Computed values

formula	symmetry	case	method	remark	top zone-centre optical mode [1/cm]	lab value
HfTi4S10	C2/m	-0.8% biaxial strain in the (001) plane	r2SCAN+rVV10	without LO-TO splitting	379	-
AgPt	P4/nmm	-	PBEsol	without LO-TO splitting	189	-
CsInTe2	C2	-	PBEsol	without LO-TO splitting	195	-
SrCa2SnO	P4/mmm	-	PBEsol	without LO-TO splitting	316	-
Ni2AgAu	P2/m	-	r2SCAN	without LO-TO splitting	240	-
Fe6ZnGe	P4/mmm	-	r2SCAN	without LO-TO splitting	308	-
CdSnPAs	I212121	-	PET-OMAD-S (machine-learned potential)	without LO-TO splitting	321	-
Hf6NiGe2	P-62m	-0.5% uniaxial strain along [0001]	PBEsol	without LO-TO splitting	226	-
HfIr2Ga	I4/mmm	-2.4% biaxial strain in the (001) plane	PET-OMat-S (machine-learned potential)	without LO-TO splitting	206	-
Sr2Ca2Zn2P2BiSb	Cm	-	PET-OMAD-S (machine-learned potential)	without LO-TO splitting	278	-
AgSF6	Fm-3m	-	PBEsol	without LO-TO splitting	547	-
Ta2Ge	I4/mmm	-	PET-MAD-S 1.6 (machine-learned potential)	without LO-TO splitting	184	-
Ta3AlC2 MAX phase	-	-	r2SCAN	without LO-TO splitting	699	-
Mg2Cd2ZnSe5	Imm2	-	r2SCAN	without LO-TO splitting	329	-
Pt4SiGe3	Pmm2	on the lattice of Sn4SiGe3	SevenNet-l3i5 (machine-learned potential)	without LO-TO splitting	242	-
VPt	P4/mmm	-1% biaxial strain in the (001) plane	WC	without LO-TO splitting	227	-
RbO2Cl	Cmcm	+1% biaxial strain in the (001) plane, other dimensions held	PBEsol	without LO-TO splitting	822	-
As4Te4SeS	P2/m	-	LDA	without LO-TO splitting	229	-
TiFeO3	Amm2	-	CHGNet 0.3.0 (machine-learned potential)	without LO-TO splitting	495	TiFeO3 (ilmenite, R-3): highest zone-centre phonon 681.7 cm⁻¹ (300 K, Raman spectroscopy)
ZrMoSe3Te	P3m1	+4.5% shear strain between [1-100] and [0001]	r2SCAN+rVV10	without LO-TO splitting	298	-
chalcopyrite cadmium silicon phosphide	-	+3.6% uniaxial strain along [110], other dimensions held	PBEsol	without LO-TO splitting	457	-
Sr2SnO4	Cmce	at 5 GPa	r2SCAN	without LO-TO splitting	816	-
Fe3SnAl2	P4/mmm	on the lattice of Fe3GaAl2	PBEsol	without LO-TO splitting	389	-
HfScInAl	I4/mmm	-	PBEsol	without LO-TO splitting	305	-
Mg4Bi2O	I4/mmm	-	MACE-MPA-0 (machine-learned potential)	without LO-TO splitting	384	-
Na5CuSbAs	R3m	-	PET-MAD-S 1.6 (machine-learned potential)	without LO-TO splitting	283	-
alumina	C2/m	-	PBEsol	without LO-TO splitting	854	Al2O3 (corundum, R-3c): highest zone-centre phonon 751 cm⁻¹ (ceramic, Raman backscattering)
LaSc2Cu	P4mm	-	LDA	without LO-TO splitting	199	-
Fe3Ir4Ga	P4/mmm	-	SevenNet-0 (machine-learned potential)	doubtful: it relaxed to a cell whose proportions differ from the given one's by over 8%; without LO-TO splitting	255	-
PtIn2	Fm-3m	+0.75% uniaxial strain along [110]	MACE-MPA-0 (machine-learned potential)	without LO-TO splitting	131	-
Ge3Si5	R3m	-1.6% uniaxial strain along [0001]	PBEsol	without LO-TO splitting	490	-
YAu2In	Fm-3m	on the lattice of ZrAu2In	HISS	without LO-TO splitting	188	-